First-principles data

Within DFT-r2SCAN, Pb5SnS4Se2 (space group P-3m1) is found to have a lattice constant a of 4.253 Å, a lattice constant c of 20.85 Å, a density of 7.327 g/cm³ and a mean distance to the nearest neighbour of 2.996 Å. MoP2 (space group Cmc21) was studied in DFT-r2SCAN, where its lattice constant a equals 3.162 Å, its lattice constant b equals 11.20 Å, its lattice constant c equals 5.000 Å, its density equals 5.923 g/cm³, its mean distance to the nearest neighbour equals 2.268 Å and its shortest distance from Mo to its first shell of neighbours equals 2.482 Å. Measurements on it find a = 3.13, b = 11.12 Å (single crystal, single-crystal X-ray diffraction, on the paper's own axes). Within DFT-PBEsol, Ti5Te (space group Cmmm) is found to have a lattice constant a of 4.030 Å, a lattice constant b of 13.01 Å, a lattice constant c of 3.913 Å, a density of 5.942 g/cm³, a mean distance to the nearest neighbour of 2.809 Å and a shortest distance from Ti to its first shell of neighbours of 2.809 Å. SOCl2 (space group P21/m) (under 4 GPa) was studied in r²SCAN+D3(BJ), where its lattice constant a equals 3.884 Å, its lattice constant b equals 9.712 Å, its lattice constant c equals 4.120 Å, its density equals 2.551 g/cm³, its mean distance to the nearest neighbour equals 1.771 Å and its shortest distance from Cl to its first shell of neighbours equals 2.104 Å. Hf5TiS6 (space group P-62m) ((0001)-plane biaxial strain: +2%) was studied in DFT-r2SCAN, where its lattice constant a equals 5.970 Å, its lattice constant c equals 6.709 Å, its density equals 9.084 g/cm³, its mean distance to the nearest neighbour equals 2.588 Å, its shortest distance from S to its first shell of neighbours equals 2.573 Å and its longest distance from S to its first shell of neighbours equals 2.624 Å. Within DFT-r2SCAN, Ti3MoAl2 (space group P-3m1) is found to have a lattice constant a of 4.476 Å, a lattice constant c of 5.511 Å, a density of 5.097 g/cm³ and a mean distance to the nearest neighbour of 2.690 Å. Within DFT-PBEsol, RbLiS (space group P4/nmm) is found to have a lattice constant a of 4.366 Å, a lattice constant c of 7.194 Å, a density of 3.014 g/cm³ and a mean distance to the nearest neighbour of 2.777 Å. Measurements on it find a = 4.429, c = 7.236 Å (anti-PbFCl). Within DFT-PBEsol, MgRhGa (space group P-62m) is found to have a lattice constant a of 6.553 Å, a lattice constant c of 3.884 Å, a density of 6.793 g/cm³ and a mean distance to the nearest neighbour of 2.575 Å. OsHBr6 (space group C2/m) (at 2 GPa) was studied in r²SCAN+D3(BJ), where its lattice constant a equals 6.277 Å, its lattice constant b equals 10.72 Å, its lattice constant c equals 6.215 Å, its density equals 5.750 g/cm³ and its mean distance to the nearest neighbour equals 2.151 Å. Within DFT-r2SCAN, RuCoNiAl3 (space group P4mm) ((001)-plane biaxial strain: +2%) is found to have a lattice constant a of 2.987 Å, a lattice constant c of 8.396 Å, a density of 6.642 g/cm³, a mean distance to the nearest neighbour of 2.519 Å, a shortest distance from Al to its first shell of neighbours of 2.489 Å and a longest distance from Al to its first shell of neighbours of 2.987 Å. Within DFT-r2SCAN, In2S3 (space group R-3c) (at 4 GPa) is found to have a lattice constant a of 6.520 Å, a lattice constant c of 17.40 Å, a density of 5.069 g/cm³, a mean distance to the nearest neighbour of 2.529 Å and a mean distance from the In site to its 6 nearest neighbours of 2.602 Å. In the lab, In2S3 (R-3c) at ambient pressure shows a = 6.561, c = 17.57 Å (diffraction). In the lab, In2S3 (β, I41/amd) at ambient pressure shows a density of 4.613 g/cm³ (single crystal). In3Al3Sb2As4 (space group P3m1) (-2% biaxial strain in the (11-20) plane) was studied in DFT-HSE06, where its lattice constant a equals 4.235 Å, its lattice constant c equals 20.55 Å, its density equals 4.957 g/cm³, its mean distance to the nearest neighbour equals 2.539 Å, its shortest distance from Al to its first shell of neighbours equals 2.425 Å and its longest distance from Al to its first shell of neighbours equals 2.631 Å. MgZn4SeTe4 (space group Imm2) was studied in DFT-r2SCAN, where its lattice constant a equals 4.304 Å, its lattice constant b equals 4.306 Å, its lattice constant c equals 30.55 Å, its density equals 5.134 g/cm³ and its mean distance to the nearest neighbour equals 2.617 Å. MoS3 (space group Imma) ((001)-plane biaxial strain: -2%) was studied in DFT-r2SCAN, where its lattice constant a equals 6.693 Å, its lattice constant b equals 7.894 Å, its lattice constant c equals 5.767 Å, its density equals 4.188 g/cm³, its mean distance to the nearest neighbour equals 2.220 Å and its shortest distance from Mo to its first shell of neighbours equals 2.315 Å. ordered Ta0.5Nb0.5Bi (space group Pmm2) ((010)-plane biaxial strain: -2%) was studied in DFT-r2SCAN, where its lattice constant a equals 3.741 Å, its lattice constant b equals 3.918 Å, its lattice constant c equals 12.34 Å, its density equals 12.71 g/cm³, its mean distance to the nearest neighbour equals 2.858 Å and its shortest distance from Nb to its first shell of neighbours equals 2.861 Å. Within DFT-r2SCAN, Pb3SnSeTe3 (space group P4/mmm) is found to have a lattice constant a of 4.533 Å, a lattice constant c of 12.83 Å, a density of 7.572 g/cm³, a mean distance to the nearest neighbour of 3.159 Å, a shortest distance from Te to its first shell of neighbours of 3.176 Å and a longest distance from Te to its first shell of neighbours of 3.302 Å. stannite Ag2CdSnSe4 ((110)-plane biaxial strain: +1.5%) was studied in DFT-r2SCAN, where its lattice constant a equals 6.008 Å, its lattice constant c equals 12.61 Å, its density equals 5.567 g/cm³, its mean distance to the nearest neighbour equals 2.606 Å, its shortest distance from Cd to its first shell of neighbours equals 2.679 Å and its longest distance from Cd to its first shell of neighbours equals 2.701 Å. Measurements on unstrained Ag2CdSnSe4 (orthorhombic, Cmc21) find a density of 5.821 g/cm³ (X-ray density). PbSnSSe (space group P2/m) ((010)-plane biaxial strain: -0.8%) was studied in DFT-r2SCAN, where its lattice constant a equals 7.290 Å, its lattice constant b equals 4.270 Å, its lattice constant c equals 7.292 Å, its density equals 6.780 g/cm³, its mean distance to the nearest neighbour equals 2.960 Å and its shortest distance from S to its first shell of neighbours equals 2.941 Å. Within DFT-PBEsol, Ca2Au2PAs (space group P3m1) (under 4 GPa) is found to have a lattice constant a of 4.274 Å, a lattice constant c of 7.509 Å, a density of 8.108 g/cm³, a mean distance to the nearest neighbour of 2.659 Å and a mean distance from the As site to its 3 nearest neighbours of 2.482 Å. Within DFT-HSE06, K2Ba2BiSb (space group P-4m2) is found to have a lattice constant a of 5.873 Å, a lattice constant c of 16.62 Å, a density of 3.961 g/cm³ and a mean distance to the nearest neighbour of 3.591 Å. Within DFT-r2SCAN, TiSi2-type TiGe2 (uniaxial [001] strain of -0.5%) is found to have a lattice constant a of 5.054 Å, a lattice constant b of 8.632 Å, a lattice constant c of 8.688 Å, a density of 6.768 g/cm³, a mean distance to the nearest neighbour of 2.608 Å and a shortest distance from Ti to its first shell of neighbours of 2.608 Å. In the lab, TiGe2 (Fddd) shows a = 8.618, b = 5.037, c = 8.796 Å (powder XRD, on the paper's own axes). In the lab, unstrained TiGe2 (TiSi2 type, Fddd) shows a density of 6.69 g/cm³ (X-ray). YAgSSe (space group Cmm2) was studied in DFT-r2SCAN, where its lattice constant a equals 9.186 Å, its lattice constant b equals 9.682 Å, its lattice constant c equals 4.173 Å, its density equals 5.508 g/cm³, its mean distance to the nearest neighbour equals 2.681 Å and its mean distance from S to its 5 nearest neighbours equals 2.718 Å. In2GaAl2N5 (space group R3m) was studied in DFT-r2SCAN, where its lattice constant a equals 3.275 Å, its lattice constant c equals 40.69 Å, its density equals 5.578 g/cm³, its mean distance to the nearest neighbour equals 1.948 Å, its shortest distance from Ga to its first shell of neighbours equals 1.951 Å and its longest distance from Ga to its first shell of neighbours equals 1.994 Å. TaNi2Si2 (space group I4/mmm) (under 10 GPa) was studied in DFT-r2SCAN, where its lattice constant a equals 3.521 Å, its lattice constant c equals 9.787 Å, its density equals 9.705 g/cm³, its mean distance to the nearest neighbour equals 2.307 Å and its mean distance from the Ta site to its 16 nearest neighbours equals 2.873 Å.